Simulation summary

derived from a search for surface states (r2SCAN) predicts that tetragonal CdBeS2 (I-42d) (remark: may differ on a face or cut of like energy) has a semi-local surface gap normalised to the bulk value, E_g,surf/E_g,bulk of 100 %.

RPBE gives a hexagonal DyCuSi(10-12) slab (P63/mmc) a RPBE E_ads(NH3, molecular) of -0.77 eV.

r2SCAN+rVV10 predicts that TiP-type ZrAs has a mean atomic volume of 20.3 A^3/atom. Measurements on ZrAs (P63/mmc) find a volume of 20.16 Å³/atom (diffraction).

r2SCAN gives rhombohedral Ta4Nb2Fe7 (R-3m) a compression modulus of 187 GPa.

r2SCAN predicts that Mo24Si7P (Im-3) has a modulus of elasticity in shear of 136 GPa and a tensile modulus of 349 GPa.

r2SCAN+rVV10 gives orthorhombic Sc4AsSe3 (Pmmm) a theoretical density of 5.05 g/cm3, a cohesive energy of 5.32 eV per atom and a total DOS at the Fermi energy of 0.545 per eV per atom.

r2SCAN predicts that a dilute As solute in HfGe (Pnma) has an E_sol(As) of -0.06 eV, an As solution enthalpy at saturation of 0.94 eV and a change in supercell volume due to one As atom of 1.4 Å^3.

r2SCAN predicts that monoclinic Sc8As4S3 (C2/m) has a mean atomic volume of 20.1 A^3/atom.

r2SCAN predicts that hexagonal Nb3SeS3 (P63/m) has a compression modulus of 85 GPa.

optB86b-vdW predicts that rhombohedral Sn2O3 (R-3) has a theoretical density of 5.53 g/cm3 and a decomposition energy ΔE_d (compound minus competing phases) of 49 meV per atom.

r2SCAN predicts that La10MgGa9O30 (P-1) has a formation enthalpy of -2.96 eV per atom.

phonons alone in PBEsol, at 300 K gives hexagonal V8GaC4 (P63/mmc) an electron mean free path at room temperature of 9.4 nm.

r2SCAN predicts that triclinic Ca24Ru5WO36 (P-1) has a modulus of elasticity in shear of 48 GPa and a tensile modulus of 127 GPa.

revTPSS predicts that C15 YIr2 has a formation enthalpy of -0.74 eV per atom. Experimentally, YIr2 (Fd-3m) has a formation enthalpy of -178 kJ/mol (give or take 0.029, by direct-synthesis calorimetry).

r2SCAN predicts that orthorhombic CaTi2O4 (Cmcm) has a mean atomic volume of 10.7 A^3/atom. In the lab, it shows a volume of 10.87 Å³/atom (diffraction).

r2SCAN+rVV10 predicts that rhombohedral Sb2Se3 has a computed energy gap of 0.15 eV. In experiments on Sb2Se3 (Pnma), the band gap is 1.2 eV (300 K).